Computed values

We ran DFT-r2SCAN on a Pd_Pt center in BaGe12Pt4 in Im-3 (substituted fraction x = 1/8) and found that its lattice parameter a is 8.720 Å, its average distance from the dopant site to its 6 nearest neighbors is 2.537 Å and its relative variation of the volume per atom is 0.050 %. When Ag3La5 in P4/mmm is calculated with DFT-r2SCAN, the lattice parameter a is 3.836 Å, the c is 16.27 Å, the mass per unit volume is 7.062 g/cm3, the average nearest-neighbor distance ⟨d_NN⟩ is 3.281 Å and the shortest interatomic distance is 3.263 Å. We ran HSE06+D3 on SSe3SnZr in Pm and found that its lattice parameter a is 9.017 Å, its lattice parameter b is 3.749 Å, its c is 9.176 Å, its mass per unit volume is 5.131 g/cm3, its average nearest-neighbor distance ⟨d_NN⟩ is 2.614 Å and its cell angle beta (conventional cell) is 92.19 deg. We ran DFT-PBEsol on an As_Si center (next to 8 Fe and 2 Si) in Fe5Si3 in I4/mcm (substituted fraction x = 1/12) and found that its lattice parameter a is 8.752 Å, its c is 4.580 Å, its average distance from the dopant site to its 10 nearest neighbors is 2.362 Å and its relative variation of the volume per atom is 0.870 %. We ran DFT-r2SCAN on a S_As center (site 1 of 3) in As3Ga4N in Pm (substituted fraction x = 1/12) and found that its lattice parameter a is 6.220 Å, its lattice parameter b is 3.807 Å, its c is 6.575 Å, its average distance from the dopant site to its 4 nearest neighbors is 2.409 Å and its relative variation of the volume per atom is -0.134 %. When a Ge_C center (site 5 of 8) in C2SiTa in Cm (substituted fraction x = 1/24) is calculated with DFT-r2SCAN, the lattice parameter a is 5.572 Å, the lattice parameter b is 3.217 Å, the c is 22.43 Å, the average distance from the dopant site to its 4 nearest neighbors is 2.449 Å and the relative variation of the volume per atom is 2.189 %. We ran DFT-PBEsol on a P_Se center (site 1 of 2) in a sheet of ordered GeS0.25Se0.5Te0.25 (substituted fraction x = 1/8) and found that its lattice parameter a is 3.877 Å, its lattice parameter b is 8.270 Å, its vertical height h between the lowest and highest atoms is 2.939 Å, its average distance from the dopant site to its 3 nearest neighbors is 2.470 Å and its change in the in-plane area per atom is -1.727 %. We ran DFT-r2SCAN on a Nb_Ta center (site 2 of 3) in Mo4Ta3Ti in P4/mmm (substituted fraction x = 1/12) and found that its lattice parameter a is 4.529 Å, its c is 6.402 Å, its average distance from the dopant site to its 8 nearest neighbors is 2.767 Å and its relative variation of the volume per atom is -0.007 %. When an In_Si center in zircon-type HfO4Si (substituted fraction x = 1/8) is calculated with DFT-r2SCAN, the lattice parameter a is 6.605 Å, the c is 6.107 Å, the average distance from the dopant site to its 4 nearest neighbors is 1.968 Å and the relative variation of the volume per atom is 3.000 %. We ran DFT-r2SCAN on Pt substituting for Zn in ZnWO4 in P2/c (1 in 4) and found that its lattice parameter a is 4.699 Å, its lattice parameter b is 5.815 Å, its c is 4.925 Å, its average distance from the dopant site to its 6 nearest neighbors is 2.146 Å and its relative variation of the volume per atom is 2.317 %. When a Ge_Mn center in Ac2MnNiO6 in C2/m (substituted fraction x = 1/4) is calculated with DFT-r2SCAN, the lattice parameter a is 9.614 Å, the lattice parameter b is 5.545 Å, the c is 5.567 Å, the average distance from the dopant site to its 6 nearest neighbors is 1.896 Å and the relative variation of the volume per atom is 0.466 %. When Al5NiRh6 in Cmmm is calculated with DFT-PBEsol, the lattice parameter a is 4.188 Å, the lattice parameter b is 12.56 Å, the c is 5.911 Å, the mass per unit volume is 8.664 g/cm3, the average nearest-neighbor distance ⟨d_NN⟩ is 2.547 Å and the shortest interatomic distance is 2.528 Å. We ran DFT-PBEsol on NaCl-type GaTe and found that its lattice parameter a is 5.806 Å. When a Sb_Al center in AgAlS2 in P3m1 (substituted fraction x = 1/9) is calculated with DFT-r2SCAN, the lattice parameter a is 3.573 Å, the c is 6.836 Å, the average distance from the dopant site to its 6 nearest neighbors is 2.677 Å and the relative variation of the volume per atom is 2.963 %. We ran DFT-PBEsol on As12Ga13Pb2Sb3 in Cm (dopants close together) and found that its lattice parameter a is 7.267 Å, its lattice parameter b is 12.54 Å, its c is 16.95 Å and its minimum Pb–Pb separation is 4.189 Å. When MgGa2Se3Te in C2 is calculated with DFT-HSE06, the lattice parameter a is 8.235 Å, the lattice parameter b is 11.08 Å, the c is 8.408 Å, the mass per unit volume is 4.576 g/cm3, the average nearest-neighbor distance ⟨d_NN⟩ is 2.478 Å and the cell angle beta (conventional cell) is 90.92 deg. When a Pb_In center in InPd2S3 in P-3m1 (substituted fraction x = 1/6) is calculated with DFT-r2SCAN, the lattice parameter a is 7.204 Å, the c is 5.144 Å, the average distance from the dopant site to its 6 nearest neighbors is 2.892 Å and the relative variation of the volume per atom is 1.373 %. We ran DFT-PBEsol on CLiO2 in P2_1/c and found that its lattice parameter a is 3.990 Å, its lattice parameter b is 4.761 Å and its c is 9.845 Å. In experiments on CLiO2 (P21/c), a = 3.4 Å (diffraction, on the paper's own axes). When Ag6Ba2La in P6/mmm is calculated with DFT-r2SCAN, the lattice parameter a is 8.403 Å, the c is 4.090 Å, the mass per unit volume is 7.044 g/cm3, the average nearest-neighbor distance ⟨d_NN⟩ is 2.997 Å and the shortest interatomic distance is 2.761 Å. We ran DFT-r2SCAN on Pt substituting for Cu (site 1 of 3) in Ca4Cu3Al in Pmm2 (1 in 12) and found that its lattice parameter a is 4.177 Å, its lattice parameter b is 4.329 Å, its c is 10.96 Å, its average distance from the dopant site to its 2 nearest neighbors is 2.570 Å and its relative variation of the volume per atom is -0.331 %. We ran DFT-r2SCAN on Ga substituting for Al (site 2 of 2) in MgAl4O7 in C2/c (1 in 16) and found that its lattice parameter a is 12.34 Å, its lattice parameter b is 8.659 Å, its c is 5.286 Å, its average distance from the dopant site to its 4 nearest neighbors is 1.840 Å and its relative variation of the volume per atom is 0.511 %. We ran DFT-r2SCAN on AgS2Y in C2/m and found that its lattice parameter a is 14.92 Å, its lattice parameter b is 4.029 Å and its c is 6.972 Å. When orthorhombic perovskite CoF3Na is calculated with DFT-HSE06 (remark: not the ground state), the lattice parameter a is 5.613 Å, the lattice parameter b is 7.816 Å, the c is 5.444 Å, the mass per unit volume is 3.864 g/cm3, the average nearest-neighbor distance ⟨d_NN⟩ is 2.093 Å and the shortest interatomic distance is 2.044 Å. In the lab, it shows a = 5.607 Å (powder X-ray diffraction, on the paper's own axes). When a Mn_Fe center (site 2 of 2) in BiCaFe2O6 in R3 (substituted fraction x = 1/8) is calculated with DFT-r2SCAN, the lattice parameter a is 5.455 Å, the c is 13.36 Å, the average distance from the dopant site to its 6 nearest neighbors is 1.916 Å and the relative variation of the volume per atom is -0.119 %.